Formula	Symmetry	Case	Method	Remark	Theoretical smallest direct gap [eV]	expt.
bromine trifluoride	Cmc2₁, orthorhombic	-	WC	-	2.147	-
rhombohedral germanium selenide	R3m, rhombohedral	-	PW91	-	0.453	GeSe (Pnma): smallest direct gap 1.15 eV (single crystal, room-temperature absorption)
Li₂PdO₂	Immm, orthorhombic	-0.75% uniaxial strain along [010]	PBE0@PBE	-	4.516	-
WAsBr	-	atomically thin sheet, +2% biaxial strain in its plane	rev-vdW-DF2	-	0.806	-
Na₂KAlF₆	Fm3̄m, cubic	-	GW (G0W0 from PBE)	-	9.402	-
LiCuO	Cmme, orthorhombic	-	PBEsol	-	1.219	-
Zr₃Ge₃N₈	R3, rhombohedral	-	HSE06@PBE	-	2.375	-
RbBiF₄	R3̄m, rhombohedral	-	HSE06@PBE	-	6.137	-
SrCaHf2O6	I-42m	-	HSE06@PBE	-	6.033	-
Ga₃Al₂BN₆	Cm, monoclinic	at 2 GPa	LDA	-	3.253	-
α-sodium disulfide	-	+2% biaxial strain in the (0001) plane	HSE06@PBE	-	2.768	-
PbSiAsSb	R3m	-	LAK	-	1.325	-
LaLuTaNbO8	P2	+2% biaxial strain in the (010) plane	PBE0@PBE	-	6.444	-
rock-salt calcium sulfide	-	at 3 GPa	GW (G0W0 from LDA)	-	4.978	CaS (NaCl structure, Fm-3m) at ambient pressure: smallest direct gap 5.34 eV (2 K, at X)
tetragonal zirconium oxysulfide	-	+1.5% biaxial strain in the (001) plane, other dimensions held	HSE06@PBE	-	2.017	-
AlN	F-43m	-	GW (G0W0 from PBE)	-	5.569	AlN (F-43m): smallest direct gap 5.93 eV (film, spectroscopic ellipsometry)
Cd₂Zn₂S₃Se	R3m, rhombohedral	-	r2SCANh	-	1.524	-
HfSnS₂Se₂	-	atomically thin sheet, -1% uniaxial strain in its plane, at right angles to a shortest lattice vector	HSE06	-	1.248	-
ZrGe₅N₈	R3̄m, rhombohedral	-	HSE06@PBE	-	2.020	-
RbAgAu6S4	Cm	-	HSE06@PBE	-	1.788	-
Ge₂As₂Te₅	P3̄m1, trigonal	+0.75% uniaxial strain along [11-20]	HSE06@PBE	doubtful: the k-points may have missed a band edge, or a crossing of bands	0.562	-
wurtzite gallium nitride	P6₃mc, hexagonal	+3% biaxial strain in the (0001) plane	PBE	-	1.333	unstrained GaN (wurtzite, P63mc): band gap 3.5 eV
Sr₃HfTiO₇	I4mm, tetragonal	-	r2SCAN	-	2.582	-
Pb₂SSe	P3m1, trigonal	on the lattice of Hg2SSe	HSE06	-	1.476	unstrained PbS0.5Se0.5 (alloy, Fm-3m): band gap 0.33 eV (300 K)
Tl₂SeBr₆	Fm3̄m, cubic	-	LDA	-	1.875	-
HfZrS₄	P3̄m1, trigonal	-0.8% uniaxial strain along [1-100]	LDA	-	1.323	-
YScGa₂O₆	P3̄m1, trigonal	-3% biaxial strain in the (10-10) plane	revTPSS	-	3.320	-
MgZnSe₂	R3̄m, rhombohedral	-	PBE	-	0.621	-
chalcopyrite lithium gallium telluride	-	-	HSE06	-	2.366	band gap 2.41 eV
HfTiCl8	P2	-	HSE06	-	3.726	-
AgNbS₃	R3c, rhombohedral	+3.6% uniaxial strain along [1-100]	HSE06@PBE	-	1.063	-
YAlN₂	R3m, rhombohedral	at 1.5 GPa	PBEsol	-	2.549	-